DFT results

Compound & Symmetry & System & Theory & Remark & Result & experiment \\
\hline
BeGaAlTe4 & I-4 & +1.6% biaxial strain in the (001) plane & TASK & - & calculated minimum vertical band gap 2.678 eV & - \\
InGa2P2As & I-4m2 & +3.6% biaxial strain in the (001) plane & GGA-PBEsol & - & elastic strain energy 18.10 meV atom⁻¹; avg. in-plane stress (+ = tension) 3.538 GPa & - \\
rhombohedral HfMoS4 & R3m, No. 160 & - & PBEsol+DMFT & - & max. long-lived d moment (PM state) 0.000 Bohr magnetons; instantaneous d-shell moment (maximum over sites) 1.757 Bohr magnetons; QP mass enhancement 1.018 & - \\
tetragonal Nb3W2Al & P4/mmm, No. 123 & - & HSE & - & electronic DOS in a window of about ±0.2 eV centered on the Fermi energy 0.373 states/eV per atom & - \\
tetragonal Mo2RuAl & P4mm, No. 99 & - & GGA-PBEsol & - & V/N 15 Å^3/atom & - \\
rhombohedral ZrV2C2 & R-3m, No. 166 & - & vdW-DF3-opt1 & - & V/N 12 Å^3/atom & - \\
NaDyS2 & R-3m & +2% biaxial strain in the (11-20) plane, other dimensions held & GGA-PBEsol & without LO-TO splitting & highest optical phonon frequency at Γ 256 cm-1 & - \\
orthorhombic Sr2BeAs2 & Cmc21, No. 36 & lattice parameters set to Sr2BeP2 values & revTPSS & - & electronic DOS in a window of about ±0.2 eV centered on the Fermi energy 0.095 states/eV per atom & - \\
rhombohedral Zn4SSe2Te & R3m, No. 160 & - & r²SCAN & - & E_form -0.8 eV atom⁻¹ & - \\
cubic antiperovskite Ca3GeO & Pm-3m & at 2 GPa & MACE-MPA-0 (machine-learned potential) & - & V/N 21 Å^3/atom & Ca3GeO (Pm-3m) at ambient pressure: volume 21.14 Å³/atom (diffraction) \\
cubic NaAu3ZrTe4 & P-43m, No. 215 & - & SCAN & - & calculated band gap 0.5 eV & - \\
1T-platinum ditelluride & - & uniaxial strain ε = -0.5% along [11-20] & DFT-LDA & without LO-TO splitting & highest optical phonon frequency at Γ 173 cm-1 & - \\
monoclinic K2Li4LaAcAs4 & C2/m, No. 12 & biaxial ε∥ = +1%, (001) plane & HSE & - & calculated minimum vertical band gap 1.517 eV & - \\
NbRuSi & P-6m2 & - & PET-OMat-S (machine-learned potential) & without LO-TO splitting & highest optical phonon frequency at Γ 352 cm-1 & - \\
Au2GeSSe2 & Cmc21 & - & rev-vdW-DF2 & - & hole effective mass mh* harmonically averaged over directions 0.764 m₀ & - \\
tetragonal ScPbO2Cl & I4mm, No. 107 & - & GGA-PBEsol & - & conduction-band effective mass 0.93 m₀ & - \\